First-principles data

formula  space group  case  measured  functional  remark  result
Mg2Pd2In  P4/mbm  -  -  r2SCAN  -  calculated bandgap energy 0.0 eV
(100) OsSi2P4 surface  #4  -  -  r2SCAN  may be polar  specific surface energy 1.4 J/m²
ordered In0.5Al0.5F2  #15  -  -  r2SCAN  -  crystal density 4.50 g/cm³; decomposition energy ΔE_d (compound minus competing phases) 22 meV/atom; atomization energy per atom 4.77 eV atom⁻¹
Ni3Ce  #166  -  -  r2SCAN+rVV10  -  crystal density 9.39 g/cm³; decomposition energy ΔE_d (compound minus competing phases) 0 meV/atom; atomization energy per atom 5.09 eV atom⁻¹; DOS at E_F 1.00 per eV per atom
Rb3MgAu10  Cmmm  -  -  r2SCAN  -  cell volume per atom 25 Å³ per atom
BP (boron monophosphide)  #186  -  BP (F-43m): formation enthalpy = -115.5 kJ/mol (298 K, fluorine combustion calorimetry)  r2SCAN  -  ΔH_f -0.5 eV atom⁻¹
Hf  Im-3m  (100) surface  Hf (β, Im-3m): work function = 3.53 eV  r2SCAN  -  WF 3.2 eV
Y2NaS3  #12  -  -  r2SCAN  -  ΔH_f -2.2 eV atom⁻¹